When elpasolite Cs2KEuF6 is calculated with DFT (PBE), the density is 4.16 g/cm³, the energy above competing phases is -16 meV/atom, the cohesive energy is 4.24 eV/atom and the states at Fermi level is 1.47 per eV per atom. When orthorhombic NaMnSiO4 in Pnma, #62 is calculated with r2SCAN+U+rVV10, the density is 3.83 g/cm³ and the energy above competing phases is 28 meV/atom. When orthorhombic UO3 in P212121, #19 is calculated with r2SCAN+rVV10, the volume is 13.2 Å³/atom. Experimentally, UO3 (Pm-3m) has a volume of 17.82 Å³/atom (diffraction). We ran r2SCAN+rVV10 on Bi2O3 in Cmc21 and found that its volume is 17.3 Å³/atom. In experiments on Bi2O3 (P-421c), the volume is 16.91 Å³/atom (diffraction). When cubic Rh3PbB in Pm-3m, #221 is calculated with r2SCAN meta-GGA, the magnetic moment is 0.00 μB/atom. When hexagonal Rb2HfO3 in P63/mcm, #193 is calculated with DFT (PBE), the calculated band gap is 2.82 eV. We ran r2SCAN meta-GGA on 2H-NaTaS2 and found that its density is 6.33 g/cm³, its energy above competing phases is 9 meV/atom and its cohesive energy is 5.10 eV/atom. We ran r2SCAN meta-GGA on hexagonal CaUF6 in P-6, #174 and found that its magnetic moment is 0.00 μB/atom.